First-principles data

[r²SCAN] LaSc3S6 (lanthanum scandium sulfide) (Imm2): formation energy from the elements = -2.16 eV per atom
[HSE] Hf4SnC3 (hafnium tin carbide) (P6_3/mmc) (remark: doubtful: it includes the strain energy of another functional's geometry): formation energy from the elements = -1.02 eV per atom
[r²SCAN] Ga2B3N3P2 (I-4m2) (remark: doubtful: it relaxed to a cell whose proportions differ from the given one's by over 8%): volume = 10.3 A^3/atom
[rSCAN] Ti3VN4 (titanium vanadium nitride) (Cmmm), under biaxial strain of -2.25% in the (001) plane: average DOS within approximately ±0.2 eV of the Fermi level = 0.454 states/eV per atom
[HSEsol] W4CuAgGa2 (Pm), +3% biaxial strain in the (001) plane, other dimensions held: average DOS within approximately ±0.2 eV of the Fermi level = 0.321 states/eV per atom, strain energy = 33.90 meV per atom, mean biaxial stress (tension positive) = 11.53 GPa
[GGA-PBEsol] Y3InN2 (yttrium indium nitride) (P6_3/mmc), at a pressure of 8 GPa: volume = 17.3 A^3/atom
[rigid-ion Morse (force field)] Sc2O3 (scandium oxide) (Pbca), under biaxial strain of +1.2% in the (100) plane: volume = 11.7 A^3/atom [lab value: unstrained Sc2O3 (Ia-3): volume = 11.92 Å³/atom (diffraction)]
[GGA-PBEsol] Co-Al compound Co5Al4 (I4/mmm), under biaxial strain of -1.5% in the (001) plane: volume = 11.6 A^3/atom
[PBEsol+D3(BJ)] LuI3 (P63/m), +1.8% shear strain between [0001] and [11-20]: calculated minimum direct band gap = 2.276 eV [lab value: unstrained LuI3 (R-3): band gap = 4.2 eV]
[r²SCAN] FeNi7B4 (iron nickel boride) (Cmm2), [001], [010] shear strain component = +1.5%: magnetic moment per atom = 0.23 μB per atom
[mBEEF] GdTe2 (P4/nmm), +2% uniaxial strain along [001]: degree of spin polarisation around EF = -15.53 %, largest single-site spin moment (m_max) = 6.843 μ_B
[DD-PBE0] Sc2GeO4 (Fd-3m): calculated minimum direct band gap = 3.711 eV